Calculated properties

r²SCAN run on BiTh₂ON (No. 119) finished: electronic part of the relative permittivity at the r²SCAN level = 14.55
r²SCAN run on Cs2NaLuF6 (Fm-3m) finished: electronic part of the relative permittivity at the r²SCAN level = 2.28
r²SCAN run on RbClO₄ (No. 164) finished: electronic part of the relative permittivity at the r²SCAN level = 1.94
r²SCAN run on BaY₂MgO₅ (No. 71) finished: electronic part of the relative permittivity at the r²SCAN level = 3.99
r²SCAN run on NbSBr (No. 44) finished: electronic part of the relative permittivity at the r²SCAN level = 8.41
r²SCAN run on cubic Sr₂Si finished: electronic part of the relative permittivity at the r²SCAN level = 9.34
r²SCAN run on low-temperature Mg₂NiH₄ finished: electronic part of the relative permittivity at the r²SCAN level = 6.69
r²SCAN run on LiSrScF₆ (No. 149) finished: electronic part of the relative permittivity at the r²SCAN level = 2.12
r²SCAN run on LiBS₂O₈ (No. 81) finished: electronic part of the relative permittivity at the r²SCAN level = 2.34
r²SCAN run on AgAuS (No. 63) finished: electronic part of the relative permittivity at the r²SCAN level = 9.33
r²SCAN run on chalcopyrite-type ZnGeP₂ finished: electronic part of the relative permittivity at the r²SCAN level = 10.57; vs experiment: electronic permittivity = 10.07 (chalcopyrite)
r²SCAN run on ThNCl (P4/nmm) finished: electronic part of the relative permittivity at the r²SCAN level = 5.45
r²SCAN run on B2 TlCl finished: electronic part of the relative permittivity at the r²SCAN level = 5.11; vs experiment: electronic permittivity = 4.76 (293 K)
r²SCAN run on RbGaH₂ (No. 62) finished: electronic part of the relative permittivity at the r²SCAN level = 4.75
r²SCAN run on Hf₂TeO₆ (No. 4) finished: electronic part of the relative permittivity at the r²SCAN level = 4.31
r²SCAN run on LaTaO₄ (No. 36) finished: electronic part of the relative permittivity at the r²SCAN level = 4.69; vs experiment: LaTaO4 (monoclinic P21/c): electronic permittivity = 4.63 (ceramic, 300 K, infrared reflectivity fit)
r²SCAN run on BaP2N4 (Ima2) finished: electronic part of the relative permittivity at the r²SCAN level = 4.27
r²SCAN run on SrS₂ (No. 140) finished: electronic part of the relative permittivity at the r²SCAN level = 5.00
r²SCAN run on ZnSc2Se4 (Fd-3m) finished: electronic part of the relative permittivity at the r²SCAN level = 8.18
r²SCAN run on NiSe6Br2 (P-1) finished: electronic part of the relative permittivity at the r²SCAN level = 8.00
r²SCAN run on Ba2AlSbO6 (Fm-3m) finished: electronic part of the relative permittivity at the r²SCAN level = 4.07
r²SCAN run on Cs₂Se (No. 139) finished: electronic part of the relative permittivity at the r²SCAN level = 3.47
r²SCAN run on PbBi₂S₄ (No. 62) finished: electronic part of the relative permittivity at the r²SCAN level = 13.31
r²SCAN run on Ga₂(BO₃)F₃ (No. 155) finished: electronic part of the relative permittivity at the r²SCAN level = 2.84